Computed values

PET-OMAD-S (machine-learned potential) predicts that CsTlBr3 (space group Pm-3m) (-3% uniaxial strain along [110]) has a V/N of 37.1 Å^3/atom.
HSE06 predicts that rhombohedral Sc2AlGaO6 (scandium aluminum gallium oxide) (space group No. 146) (+2.4% biaxial strain in the (0001) plane, other dimensions held) has a calculated electronic band gap of 5.90 eV.
PBEsol gives CdFeSe2 (space group Cm) (+4.5% shear strain between [001] and [010]) (remark: doubtful) an electronic DOS in a window of about ±0.4 eV centered on the Fermi energy of 0.744 states/eV per atom.
HSE06@PBE gives alpha-aluminium phosphate (+2% biaxial strain in the (0001) plane) a calculated direct band gap of 7.384 eV.
PET-MAD-S 1.6 (machine-learned potential) predicts that monoclinic ordered Ga0.125Al0.875P (space group No. 6) (+2% uniaxial strain along [010]) has a strain energy of 3.299 meV per atom and an applied uniaxial stress (σ > 0 for tension) of 2.520 GPa.
LAK predicts that cubic pyrochlore yttrium pyrogermanate (-1.2% uniaxial strain along [111]) has a calculated electronic band gap of 4.51 eV.
PBEsol predicts that tetragonal Zr-Ag compound ZrAg (space group No. 123) has a V/N of 18.9 Å^3/atom. In the lab, ZrAg (P4/nmm) shows a volume of 19.85 Å³/atom (diffraction).
PET-OMAD-S+D3(BJ) (machine-learned potential) gives hexagonal lithium nitride (space group No. 191) (+1% biaxial strain in the (0001) plane) (remark: without LO-TO splitting) a highest phonon wavenumber at q = 0 (without LO–TO splitting) of 765 cm⁻¹.
WC predicts that LuTeF (space group R-3m) has a calculated electronic band gap of 0.21 eV.
mBJ predicts that tetragonal ordered AlP0.25As0.75 (space group No. 121) has a calculated electronic band gap of 2.15 eV.
PBEsol gives rhombohedral Pd3GaBiS2 (palladium gallium bismuth sulfide) (space group No. 166) an electronic DOS in a window of about ±0.2 eV centered on the Fermi energy of 0.423 states/eV per atom.
PBEsol gives orthorhombic Rh-Co compound RhCo (space group No. 74) a ρ_calc of 11.08 g/cm^3, an avg. NN distance rNN of 2.560 Å, a cell length a of 5.165 Å, a unit-cell edge length b of 7.335 Å and a c-axis lattice parameter of 5.119 Å.
rev-vdW-DF2 predicts that rhombohedral Ge3Bi2Te6 (space group No. 160) (+1.6% biaxial strain in the (0001) plane, other dimensions held) has an electronic DOS in a window of about ±0.4 eV centered on the Fermi energy of 0.190 states/eV per atom, a strain energy of 4.050 meV per atom and an average in-plane stress (tensile positive) of 1.355 GPa.
PET-MAD-S 1.6 (machine-learned potential) predicts that orthorhombic MgZrN2 (magnesium zirconium nitride) (space group No. 46) has a frequency of the lowest Γ-point optical mode (negative values denote imaginary frequencies) of -177.4 cm⁻¹.
SevenNet-0 (machine-learned potential) gives monoclinic scandium aluminate (space group No. 12) a V/N of 10.7 Å^3/atom. In the lab, ScAlO3 (Pnma) shows a volume of 9.30 Å³/atom (293 K, diffraction).
revTPSS gives a sheet of ordered W0.5Mo0.5Te2 a conduction band minimum below the vacuum level of 3.65 eV.
PET-MAD-S 1.6 (machine-learned potential) gives orthorhombic TaMo3As4 (tantalum molybdenum arsenide) (space group No. 36) (+4.5% shear strain between [001] and [010]) a strain energy of 11.66 meV per atom and a shear component of the stress tensor of 4.944 GPa.
PBEsol predicts that MnGa6 (space group Cmcm) has a calculated electronic band gap of 0.00 eV.
PBEsol predicts that orthorhombic SrCaRu2O6 (strontium calcium ruthenium oxide) (space group No. 38) has a cell length a of 7.311 Å, a unit-cell edge length b of 3.181 Å, a c-axis lattice parameter of 9.808 Å, a ρ_calc of 6.200 g/cm^3, an avg. NN distance rNN of 2.066 Å and a shortest O–X distance (X in the first shell) of 1.933 Å.
PBEsol predicts that MgHg2STe2 (space group P3m1) (remark: without LO-TO splitting) has a highest phonon wavenumber at q = 0 (without LO–TO splitting) of 346 cm⁻¹.
PBEsol gives orthorhombic Pb2ZrHfO6 (lead zirconium hafnium oxide) (space group No. 25) (-2% biaxial strain in the (001) plane) a strain energy of 8.603 meV per atom and an average in-plane stress (tensile positive) of -4.476 GPa.
PET-OMat-S (machine-learned potential) predicts that tetragonal Zr2CrB2 (zirconium chromium boride) (space group No. 127) (remark: not the ground state) has a ΔEf of -0.50 eV atom⁻¹.
PBE gives high-temperature clinoenstatite (magnesium metasilicate) a calculated direct band gap of 4.742 eV. Measurements on MgSiO3 (enstatite, Pbca) find a band gap of 8.8 eV (300 K, normal-incidence specular reflectance).
MACE-MPA-0+D3(BJ) (machine-learned potential) predicts that monoclinic In2Hf2O7 (indium hafnium oxide) (space group No. 12) has a V/N of 15.3 Å^3/atom.